Cu2InAlO4 in P2/m, under -0.8% of biaxial strain in the (001) plane ({0001} on the underlying hexagonal axes) by PBE → lattice constant a 5.431 Å, lattice constant b 3.079 Å, lattice constant c 6.074 Å
Ti$_2$GeO$_6$ in C2 by r2SCAN0 → calculated band gap 6.54 eV
Ru$_2$PtNi (110) surface in P4mm, 5.7 Å film by r2SCAN (remark: doubtful: it includes the strain energy of another functional's geometry) → surface energy 2.70 J/m²
monoclinic GaAlO3 in C2/m, (100) surface, 11.8 Å film by rSCAN → calculated smallest direct gap 3.998 eV [measured: GaAlO3 (alloy, R-3c): band gap = 6.45 eV (film, XPS energy-loss onset)]
TaNb$_2$Co$_3$Ge$_2$Si in Amm2 by PBEsol → density 9.779 g/cm³, mean distance to the nearest neighbour 2.437 Å, lattice constant a 3.665 Å, lattice constant b 10.74 Å, lattice constant c 6.185 Å, mean distance from Nb to its 15 nearest neighbours 2.877 Å
PdNiGaAs (100) surface in Pmn2$_1$, 3.5 Å film by MACE-MPA-0 (machine-learned potential) → surface energy 0.83 J/m²
YCuAsP in P4/nmm by PBEsol → calculated band gap 0.00 eV
Cd$_4$Te$_3$Se in P$\bar{4}$3m by PBEsol → density 5.793 g/cm³, mean distance to the nearest neighbour 2.721 Å, lattice constant a 6.393 Å, mean distance from Te to its 4 nearest neighbours 2.802 Å, mean distance from Se to its 4 nearest neighbours 2.672 Å